First-principles data

Crystal	Space group	Case	experiment	Theory	Remark	Result
Ga2Zn2GdSr	P-3m1	-	-	DFT-PBEsol	-	calculated E_gap 0.00 eV
Ga4InP2As3	R3m	biaxially strained by +2.4% in the (0001) plane, cell otherwise fixed	-	DFT-PBEsol	-	lowest ω_opt(Γ) (< 0 if imaginary) 41.69 cm⁻¹
Ag4PtPd4	I4/mmm	-	-	MACE-MPA-0 (machine-learned potential)	-	bulk modulus 121 GPa
ordered Sc0.5Al0.5N	P4/mmm	biaxial ε∥ = +0.8%, (001) plane	-	PBEsol on HSE06 bands + spin-orbit coupling	-	spherically averaged electron mobility μn (300 K) 291.9 cm²/Vs; mean electron mobility in the plane of strain at room temperature 406.9 cm²/Vs; μe at room temperature (⊥ strained plane) 61.91 cm²/Vs; hole mobility at room temperature averaged over x, y and z 177.6 cm²/Vs; average μh in the strain plane at room temperature 215.4 cm²/Vs; mobility of holes along the normal to the strained plane at room temperature 101.8 cm²/Vs
LuCaSe2	R-3m	-	-	DFT-PBEsol	without LO-TO splitting	top zone-centre optical mode 215 cm⁻¹
RbNaMgO2	C2/c	at 5 GPa	-	MACE-MPA-0 (machine-learned potential)	-	volume per atom 15.2 Å³/atom
CdHg4Se4Te	Imm2	-	-	Stillinger-Weber (force field)	-	lowest ω_opt(Γ) (< 0 if imaginary) 35.08 cm⁻¹
NbLaBa2O6	C2/m	-	volume 16.10 Å³/atom (diffraction)	PET-MAD-S 1.6 (machine-learned potential)	-	volume per atom 16.2 Å³/atom